| Formula | Space group | System | experiment | Method | Result |
|---|---|---|---|---|---|
| tetragonal MnFeNi2 | I-4m2 | - | - | r²SCAN | magnetic moment 1.99 μB per atom |
| Fe2Pt | P-3m1 | - | - | LDA (VWN) | density of states within about 0.2 eV of the Fermi level 1.206 states/eV per atom; mean Fermi velocity 2.641 10⁵ m/s; spin polarisation near the Fermi level -66.52 %; largest spin moment on one atom 2.670 μB |
| cubic SrZrO3 | Pm-3m | P = 5 GPa | SrZrO3 (Pnma) at ambient pressure: volume 13.79 Å³/atom (diffraction) | LAK | volume 14.2 Å³ per atom |
| monoclinic Au3Ag2In2Bi3 | C2/m | +3% [100]/[010] shear strain | - | GGA-PBEsol | energy relative to the unstrained cell 1.415 meV/atom; shear stress 0.565 GPa |